Computed values

W6Mo3Cr3C7N5 in P1, +1% biaxial strain in the (001) plane, other dimensions held; HSE06; calculated E_g: 0.00 eV
Cd8Cu in C2/m; WC; density of states N(E) averaged over approximately E_F ± 0.2 eV: 0.272 states/eV per atom
AgInSn in F-43m; LDA; lowest zone-center optical phonon frequency (negative if imaginary): 79.01 1/cm
RbVOI4 in C2/m; HSE06+D3(BJ); largest atomic spin magnetic moment: 1.392 μ_B
Ga2AlB2N5 in R3m, at 6 GPa; sX-LDA; calculated minimum direct band gap: 4.399 eV
BaSrHfS4 in Cmmm, +1% biaxial strain in the (001) plane; BLYP (remark: doubtful); electron effective mass: 0.26 m_0
NaPbSb in P63mc; r2SCAN; heat of formation: -0.33 eV atom⁻¹
Co3Ag4Cu in P2/m; MS1 (remark: doubtful: it includes the strain energy of another functional's geometry); heat of formation: 0.22 eV atom⁻¹
Ga2Al4Sb5As in Cm; PET-MAD-S 1.6 (machine-learned potential) (remark: without LO-TO splitting); maximum zone-center phonon frequency (no LO-TO splitting): 343 1/cm
CoNi4 in I4/m, +4.5% shear strain between [110] and [001]; PET-OMat-S (machine-learned potential); strain energy: 9.365 meV atom⁻¹; shear component of the stress tensor: 6.228 GPa
WNi7 in Fm-3m; LDA; density of states N(E) averaged over approximately E_F ± 0.2 eV: 1.129 states/eV per atom
RbCuGaF6 in P312; rev-vdW-DF2 (remark: doubtful: the average over energy may be far from the value at the Fermi level itself, and can even change the other way); density of states N(E) averaged over approximately E_F ± 0.2 eV: 0.583 states/eV per atom
MoNi7 in P-6m2; EAM (force field); bulk modulus: 151 GPa
Co10NiPtAl4 in Imm2, -1.5% uniaxial strain along [100]; PBEsol; first-shell Ni bond distance (max.): 2.558 Å; average transverse strain: 0.515 %
AuPt5 in C2/m, at 16 GPa; PET-OMat-S (machine-learned potential); cell volume per atom: 15.0 Å³ per atom
LaVSe4 in I41/a; AM05; calculated E_g: 0.34 eV
ZrTi2VC4 in C2/m; r2SCAN; density of states N(E) averaged over approximately E_F ± 0.2 eV: 0.268 states/eV per atom
C17H22B10 in P-1, at 2 GPa; HSE06+D3; electron effective mass: 3.29 m_0
Cs3RbIr2Cl2Br10 in Pmm2, at 8 GPa; r2SCAN; density of states N(E) averaged over approximately E_F ± 0.4 eV: 0.518 states/eV per atom; largest atomic spin magnetic moment: 0.543 μ_B
SrPd3B in Imma; PBEsol; elastic-constant Debye temperature T_D: 280.6 K
Mg4MnSTe4 in I-4; r2SCAN; cell volume per atom: 30.8 Å³ per atom
magnesium molybdate (MgMoO4) in C2/c; r2SCAN+rVV10; electron effective mass: 2.53 m_0
niobium(II) oxide (NbO) in Pm-3m; MN12-SX; calculated E_g: 0.00 eV; vs expt.: band gap 0 eV (a metal, no gap)
NaAgC2 in P42/mmc; DD-PBE0; calculated minimum direct band gap: 3.905 eV
InSbTe3 in P3m1; r2SCAN+D3(BJ); density of states N(E) averaged over approximately E_F ± 0.2 eV: 0.082 states/eV per atom
Ir7Pb in Fm-3m; HSE06 (remark: doubtful); density of states N(E) averaged over approximately E_F ± 0.2 eV: 0.462 states/eV per atom
Fe3In2Si4 in Cmcm; PBEsol; lowest zone-center optical phonon frequency (negative if imaginary): 78.52 1/cm
ZrPtSSe3 in Pm; HSE06+D3; calculated minimum direct band gap: 1.230 eV; Hill-averaged shear modulus G_H: 19.80 GPa; isotropic Young's modulus in the Voigt–Reuss–Hill (VRH) scheme: 49.18 GPa; VRH Poisson's ratio: 0.242
In6TeSe2S3 in P3m1, -1% uniaxial strain along [11-20]; r2SCAN; calculated E_g: 0.33 eV
AgIn2H7 in R-3m; PBEsol; cell volume per atom: 10.8 Å³ per atom
In2Al3P3S3 in Pmm2; HSE06; calculated minimum direct band gap: 2.387 eV
CoNiGe2Si2 in R3m, at 2.5 GPa; r2SCAN; density of states N(E) averaged over approximately E_F ± 0.2 eV: 0.186 states/eV per atom